Computed values

formula; symmetry; system; measured; theory; remark; result
LiBiCl₆; No. 149; -; -; PBEsol; -; compression modulus 16 GPa
CaPdCu2; R3m; -; -; HSE06; -; cell volume per atom 19.2 Å³ per atom
BeCdHgSe₃; No. 156; -; -; PET-OMat-S (machine-learned potential); without LO-TO splitting; ω_max(Γ) 508 cm^-1
PdSbSe; No. 31; -; -; r2SCAN; -; "e-ph coupling constant 0.426; electronic mean free path at T = 300 K 6.630 nm"
tetrataenite (NiFe); -; [100] axis strained uniaxially by -3%; -; optPBE-vdW; without LO-TO splitting; ω_max(Γ) 282 cm^-1
LiPr₂Se₃H; No. 71; -; -; MACE-MPA-0 (machine-learned potential); -; "isotropic shear modulus μ (Hill approximation) 32.53 GPa; Hill Young's modulus EH 83.29 GPa; Poisson's ratio (Voigt–Reuss–Hill average) 0.280; isotropic aggregate VP 4.297 km/s; isotropic aggregate VS 2.374 km/s; elastic-constant Debye temperature TD 282.6 K"
ZrNi₂B₂; No. 139; -; -; PBEsol+DMFT; -; calculated band gap Eg 0.00 eV
Hg₅Se₂Te₃; No. 160; -; -; r2SCAN; without LO-TO splitting; ω_max(Γ) 166 cm^-1
CrTiAs₂; No. 164; -; -; PBEsol; -; calculated band gap Eg 0.00 eV
MgLa₂ZrO₆; No. 12; -; -; r2SCAN; doubtful; reciprocal of the direction-averaged inverse hole effective mass 2.034 m0
BaPbCl₄; No. 123; -; -; PBEsol; -; formation energy from the elements -1.92 eV per atom
Ti₃TaGe₂; No. 164; -; -; PET-MAD-S 1.6 (machine-learned potential); -; compression modulus 140 GPa
Mg₂AlBiO₆; No. 146; -; -; PBEsol; -; electron band mass 0.38 m0
Ga4NAs2Sb; I-42m; at 1.5 GPa; -; HSE06; -; calculated band gap Eg 1.12 eV
Rb₂CaF₄; No. 139; -; -; r2SCAN; -; formation energy from the elements -3.47 eV per atom
CoNiAl₂; No. 123; -; -; OFR2; -; formation energy from the elements -0.63 eV per atom
2H-SiC; -; [1-100] axis strained uniaxially by -1.6%; unstrained SiC (P63mc): volume = 10.34 Å³/atom (diffraction); PBEsol; -; cell volume per atom 10.2 Å³ per atom
SrSi2-type BaSi₂; -; under biaxial strain of +2.4% in the (001) plane, other dimensions fixed; BaSi2 (orthorhombic, Pnma): highest zone-centre phonon = 486 cm⁻¹ (film, Raman microscopy); PET-OMat-S (machine-learned potential); without LO-TO splitting; ω_max(Γ) 305 cm^-1
Y₃Lu₃Ru₄In₂; No. 139; -; -; PET-MAD-S 1.6 (machine-learned potential); -; "isotropic aggregate VS 2.214 km/s; elastic-constant Debye temperature TD 266.3 K"
CsKPtH₂; No. 160; -; -; HSE06; -; calculated direct gap Eg,dir 3.311 eV
ScGa₃Al₄N₈; No. 156; -; -; PET-MAD-S 1.6 (machine-learned potential); -; "C44 68.28 GPa; Poisson's ratio (Voigt–Reuss–Hill average) 0.285; isotropic aggregate VP 8.504 km/s; isotropic aggregate VS 4.662 km/s; elastic-constant Debye temperature TD 690.4 K"
TiTaGaC; No. 164; +1.5% isotropic strain within the (0001) plane; -; r2SCAN; -; frequency of the lowest Γ-point optical mode (negative values denote imaginary frequencies) 77.99 cm^-1
Sn₂HfTe₆; No. 12; -; -; rev-vdW-DF2; without LO-TO splitting; ω_max(Γ) 162 cm^-1
Ag₂HgGeTe₂S₂; No. 5; -; -; HSE06; -; calculated band gap Eg 0.71 eV
Fe₂AlB₂ MAB phase; -; -; ordered moment = 1.19 μB (powder, for Fe, 2 K, saturation magnetization per Fe atom); PBEsol; doubtful: it relaxed to a cell whose proportions differ from the given one's by over 8%; "density of electronic states g(E) within roughly 0.4 eV on either side of the Fermi level 0.497 states/eV per atom; spin polarization near EF -6.25 %; largest single-site spin moment (m_max) 1.191 μB"
TiZrSnSe₆; No. 146; at the lattice parameters of HfZrSnSe₆; -; r2SCAN+rVV10; without LO-TO splitting; ω_max(Γ) 255 cm^-1
La₃As₂O; No. 71; -; -; r2SCAN; -; formation energy from the elements -2.10 eV per atom
In₂SnI₄; No. 12; -; -; BEEF-vdW; -; calculated band gap Eg 1.51 eV
Au₂In₂BiSb; No. 115; under biaxial strain of +3% in the (001) plane, other dimensions fixed; -; r2SCAN+SOC; -; calculated band gap Eg 0.00 eV
BeO; No. 223; -; BeO (wurtzite, P63mc): band gap = 10.6 eV; r2SCAN+D4; -; calculated direct gap Eg,dir 5.795 eV
C49-TiSi₂; -; +2% isotropic strain within the (100) plane; -; OFR2; -; "density of electronic states g(E) within roughly 0.2 eV on either side of the Fermi level 0.264 states/eV per atom; E(ε) − E(0) 8.615 meV atom⁻¹; average in-plane stress (tensile positive) 4.989 GPa"
CrIr3; Pm-3m; -; -; PBEsol; without LO-TO splitting; ω_max(Γ) 187 cm^-1